Calculated properties

HSE06 hybrid DFT gives Rb2TiBr5 [Pmmm] a theoretical smallest direct gap of 2.60 eV. GW (G0W0@r²SCAN) gives Ag₂HfF₆ [P-62m] a theoretical smallest direct gap of 5.77 eV, a QP renormalization factor Z_VBM of 0.80, a quasi-particle pole strength at the conduction band bottom of 0.85, a theoretical band gap with SOC of 5.54 eV and a theoretical smallest direct gap including spin–orbit coupling (SOC) of 5.57 eV. HSE06 hybrid DFT gives KMo5O13 [P21] a theoretical smallest direct gap of 0.74 eV. HSE06 hybrid DFT predicts that C₆H₄Cl₄GaNSTe [P-1] has a theoretical smallest direct gap of 1.79 eV, a theoretical band gap with SOC of 1.57 eV and a theoretical smallest direct gap including spin–orbit coupling (SOC) of 1.78 eV. HSE06 hybrid DFT gives CdAl₄As₄S [R3m] a theoretical smallest direct gap of 2.38 eV and a theoretical band gap with SOC of 2.17 eV. HSE06 hybrid DFT predicts that Rb2NaGaI4 [P2/m] has a theoretical smallest direct gap of 3.84 eV, a theoretical band gap with SOC of 3.67 eV and a theoretical smallest direct gap including spin–orbit coupling (SOC) of 3.74 eV. r²SCAN+rVV10 gives Cs2CuCdCl6 [I4/mmm] a theoretical smallest direct gap of 1.00 eV. HSE06 hybrid DFT gives Sr₂CuAs₂ [C2/m] a theoretical smallest direct gap of 0.48 eV, a theoretical band gap with SOC of 0.31 eV and a theoretical smallest direct gap including spin–orbit coupling (SOC) of 0.48 eV. HSE06 hybrid DFT predicts that OsC₄O₄Cl₂ [P4₂/mnm] has a theoretical smallest direct gap of 3.78 eV, a theoretical band gap with SOC of 3.58 eV and a theoretical smallest direct gap including spin–orbit coupling (SOC) of 3.65 eV. HSE06 hybrid DFT predicts that delafossite AgAlO₂ [R-3m] has a theoretical smallest direct gap of 4.16 eV and a theoretical band gap with SOC of 2.79 eV. As measured, it has a band gap of 3.2 eV (3-layer polytype, powder, diffuse reflectance). r2SCAN meta-GGA gives Ra2MgNpO6 [Fm-3m] a theoretical smallest direct gap of 2.33 eV and a theoretical band gap with SOC of 1.93 eV. r²SCAN+rVV10 gives C₂O₃F₆ [P-1] a theoretical smallest direct gap of 5.51 eV. r²SCAN+rVV10 predicts that C₁₀H₁₄N₂O₅ [P1] has a theoretical smallest direct gap of 3.55 eV. r²SCAN+rVV10 predicts that C₃₆H₂₆N₈ [P-1] has a theoretical smallest direct gap of 2.21 eV. r²SCAN+rVV10 predicts that Sn₃Br₅Cl [Cmmm] has a theoretical smallest direct gap of 2.00 eV and a theoretical band gap with SOC of 1.58 eV. HSE06 hybrid DFT gives Rb₂MoO₂S₂ [C2/c] a theoretical smallest direct gap of 3.15 eV and a theoretical band gap with SOC of 2.90 eV.